Calculated properties

V2ReAl (space group P42/mmc) | r²SCAN (remark: doubtful: two programs disagree under PBEsol) | real part of the complex refractive index at 589 nm 4.201 | extinction coefficient k at 589 nm 3.552 | extinction coefficient k at 193 nm 2.205
TaNbMo2 (space group Pmmm), under biaxial strain of -3% in the (010) plane | WC | mean density of states in a window of roughly ±0.2 eV centred on EF 0.660 states/eV per atom | ⟨vF⟩ 6.980 10⁵ m/s
V3IrNi3Si5 (space group R3m) | GGA-PBEsol | formation energy -0.3 eV/atom
Ta2Mn3Al (space group Cmmm), -2.4% biaxial strain in the (001) plane | GGA-PBEsol (remark: doubtful) | strain energy 20.59 meV per atom
Ta3Ru2CN4 (space group P3m1) | r2SCAN+SOC | mean density of states in a window of roughly ±0.2 eV centred on EF 0.650 states/eV per atom
LiCd2GaS4 (space group I-4) | GGA-PBEsol | electron effective mass 0.20 mₑ
CeNi2P2 (space group I4/mmm), under biaxial strain of -0.8% in the (100) plane | GGA-PBEsol | strain energy 1.704 meV per atom | average in-plane normal stress (+ tensile, − compressive) -2.489 GPa
CoCu5 (space group P2/m) | r²SCAN | net spin moment 0.3 μB per atom
α-cristobalite GeO2 (space group P41212), +1% axial strain in the [100] direction | GGA-PBEsol | volume per atom 15 Å³ per atom; vs measured: unstrained GeO2 (P42/mnm): volume 9.26 Å³/atom (diffraction)
SrHOF (space group P63mc) | HSE06 | electron effective mass 0.50 mₑ
Pb3Zn2Te5 (space group Cm) | PET-OMat-S (machine-learned potential) (remark: doubtful: it relaxed to a cell whose proportions differ from the given one's by over 8%) | formation energy -0.4 eV/atom
wurtzite-kesterite Ag2ZnSiS4 | PET-MAD-S 1.6 (machine-learned potential) | volume per atom 21 Å³ per atom
ScPO4 (space group P6222) | HSE06 | volume per atom 18 Å³ per atom; vs measured: ScPO4 (I41/amd): volume 10.50 Å³/atom (diffraction)
CdSe (space group Fm-3m), +0.75% uniaxial strain along [001] | GGA-PBEsol | calculated E_gap 0.0 eV; vs measured: unstrained CdSe (P63mc): band gap 1.74 eV (300 K)
In3Al2Sb2As3 (space group Imm2) | GGA-PBEsol | volume per atom 28 Å³ per atom
CO2 (space group R-3m), at 1 GPa | HSE06+D3 | volume per atom 14 Å³ per atom; vs measured: CO2 (Pa-3) at ambient pressure: volume 14.82 Å³/atom (150 K, diffraction)
C6H8Ga2O4 (space group P-1) | HSE06+D3(BJ) | calculated E_gap 3.8 eV
Cs2NaBi (space group P63/mmc) | LDA | bulk modulus 16 GPa
FrKLuAgCl6 (space group F-43m) | GGA-PBEsol | formation energy -1.8 eV/atom
TaRhCoCu (space group F-43m) | MACE-MPA-0 (machine-learned potential) | C11 220.5 GPa | C12 225.8 GPa | C44 120.4 GPa
WV3S2Se6 (space group P3m1), lattice fixed to that of WMo3S2Se6 | HSE06 | largest on-site spin moment 1.259 μ_B
TiAg2Al (space group Fm-3m) | GGA-PBEsol | bulk modulus 130 GPa
PtAg3 (space group Pm-3m) | LDA | mean density of states in a window of roughly ±0.2 eV centred on EF 0.294 states/eV per atom | ⟨vF⟩ 8.246 10⁵ m/s
Ta3VIr2 (space group Fmm2) | GGA-PBEsol | calculated E_gap 0.0 eV